{"compound": "Ti2V2Si3Pd", "space_group": "Pmmm", "method": "PET-OMat-S (machine-learned potential)", "heat of formation [eV/atom]": -0.48}
{"compound": "orthorhombic SrCaTi₂O₆", "space_group": "Cmmm, orthorhombic", "method": "DFT (r2SCAN)", "hole eff. mass (directional harmonic avg.) [m_0]": 1.150}
{"compound": "cubic BaSnO₃", "space_group": "Pm3̄m, cubic", "method": "DFT-PBE", "volume per atom [Å3/atom]": 14.6, "experiment": "volume 13.87 Å³/atom (diffraction)"}
{"compound": "monoclinic Mg₄SnSiO₈", "space_group": "C2/m, monoclinic", "method": "MACE-MPA-0 (machine-learned potential)", "heat of formation [eV/atom]": -2.59}
{"compound": "hexagonal Eu₃Pr₄Ir₃", "space_group": "P6₃mc, hexagonal", "method": "PBE+U", "lattice parameter along the a axis [Å]": 10.40, "lattice parameter c [Å]": 6.543}
{"compound": "orthorhombic ordered Cd₀.₁₂₅Zn₀.₈₇₅O", "space_group": "Amm2, orthorhombic", "system": "on the lattice of MgZn7O8", "method": "DFT-PBEsol", "CBM effective mass [m_0]": 0.09}
{"compound": "rhombohedral ordered Sc₀.₅In₀.₅N", "space_group": "R3̄m, rhombohedral", "system": "+1.5% uniaxial strain along [0001]", "method": "DFT-PBE", "lattice parameter along the a axis [Å]": 3.274, "lattice parameter c [Å]": 15.99, "volumetric mass density [g/cm3]": 6.304, "avg. NN distance rNN [Å]": 2.292, "shortest bond length from Sc to its first coordination sphere [Å]": 2.270, "first-shell Sc bond distance (max.) [Å]": 2.270}
{"compound": "La2CdSnO6", "space_group": "P21/c", "method": "DFT-PBEsol", "volume per atom [Å3/atom]": 14.1}
{"compound": "monoclinic InAl₂GaPAs₃", "space_group": "Pm, monoclinic", "system": "+0.5% biaxial strain in the (001) plane", "method": "DFT-PBE", "volume per atom [Å3/atom]": 24.5}
{"compound": "tetragonal ordered Hf₀.₅Ti₀.₅N", "space_group": "P4/mmm, tetragonal", "method": "PET-MAD-S 1.6 (machine-learned potential)", "volume per atom [Å3/atom]": 10.7}
{"compound": "ScPb2TaS6", "space_group": "Fm-3m", "method": "WC", "remark": "doubtful: the gap is so narrow that the bands may be crossed or inverted", "computed band gap Eg [eV]": 0.05}
{"compound": "orthorhombic Al₃P₂As", "space_group": "Imm2, orthorhombic", "system": "+2% uniaxial strain along [001]", "method": "DFT-PBEsol", "lowest optical phonon frequency at Γ (imaginary shown as negative) [cm⁻¹]": 105.4, "average ε∞": 8.768}
{"compound": "ZrF4", "space_group": "Ccce", "system": "at 6 GPa", "method": "DFT (LDA)", "volume per atom [Å3/atom]": 10.5, "experiment": "ZrF4 (P42/m) at ambient pressure: volume 12.04 Å³/atom (293 K, diffraction)"}
{"compound": "tetragonal TiVO₄", "space_group": "I4̄m2, tetragonal", "method": "DFT-PBE", "N(E) within ~0.2 eV of EF [states/eV per atom]": 0.549, "spin polarisation near the Fermi level [%]": 95.43, "maximum local spin moment [μB]": 0.977}
{"compound": "monoclinic SrHfSb₆", "space_group": "Cm, monoclinic", "method": "DFT-PBE", "heat of formation [eV/atom]": -0.18}
{"compound": "tetragonal K₂TaNbO₆", "space_group": "P4mm, tetragonal", "system": "-1% biaxial strain in the (001) plane", "method": "DFT (r2SCAN)", "computed band gap Eg [eV]": 2.06, "experiment": "unstrained KTa0.5Nb0.5O3 (alloy): band gap 3.6 eV"}